Simulation summary

Crystal & Symmetry & Functional & Remark & Result & measured \\
\hline
Ti2NbRh3 & P4/mmm & r2SCAN meta-GGA & metallic, and in good metals electrons carry most of the heat & K/G 3.65; longitudinal speed of sound 5.66 km s⁻¹; transverse sound velocity 2.53 km s⁻¹; average sound velocity 2.86 km s⁻¹; Debye characteristic temperature 345 K; minimum lattice thermal conductivity κ_min 0.98 W/(m·K) & - \\
F6 K2 Lu1 Na1 & Fm3̄m & r2SCAN meta-GGA & - & shortest Lu–F bond length 2.11 Å; shortest Na–F bond length 2.21 Å; shortest K–F bond length 3.06 Å & - \\
Sr4LaMn5O13 & Pm & r2SCAN+U & - & energy above the convex hull 2 meV atom⁻¹; ρ_calc 5.60 g/cm3 & - \\
Ga2 La1 Rh1 & Cmmm & r2SCAN meta-GGA & - & compression modulus 96 GPa & - \\
B1 C3 V6 & P2₁/m & r2SCAN meta-GGA & - & heat of formation -0.61 eV/atom & - \\
ordered K₁.₅Li₀.₅NpS₃ & C2/m & r2SCAN+rVV10 & - & shortest Np–S bond length 2.71 Å; shortest Li–S bond length 2.81 Å; shortest K–S bond length 3.11 Å & - \\
H2 O10 S2 U1 & P2₁/c & r2SCAN meta-GGA & - & energy above the convex hull 0.0 meV atom⁻¹; E_coh per atom 4.79 eV/atom; ρ_calc 3.78 g/cm3; formation energy with SOC -1.825 eV/atom & - \\
Tl2CdBr2F2 & I4/mmm & r2SCAN+rVV10 shifted to the HSE06 gap & - & ordinary refractive index at 589 nm 2.15; index of refraction along c at a wavelength of 589 nm 2.13 & - \\
HfZrAsP & P63mc & r2SCAN meta-GGA & - & principal EFG component Vzz at the P site 0.75 ×10²¹ V/m²; η of the EFG at P 0.00 & - \\
Ag1 O8 Pt1 S2 & C2/m & r2SCAN meta-GGA & - & shortest S–O bond length 1.44 Å; shortest Pt–O bond length 2.04 Å; shortest Ag–O bond length 2.46 Å & - \\
zinc-blende GaN & F-43m & r2SCAN meta-GGA & - & elastic modulus c11 284 GPa; elastic modulus c12 153 GPa; elastic modulus c44 161 GPa & C11 = 285 GPa (4.7 K, picosecond acoustics); GaN (F-43m): C12 = 149 GPa (film, 515 nm, 295 K, surface Brillouin scattering), C44 = 157.7 GPa (film, 515 nm, 295 K, surface Brillouin scattering) \\
C4 Fe1 Lu2 & Ibam & r2SCAN meta-GGA & - & shortest C–C distance 1.37 Å; shortest Fe–C bond length 1.89 Å; shortest Lu–C bond length 2.31 Å & - \\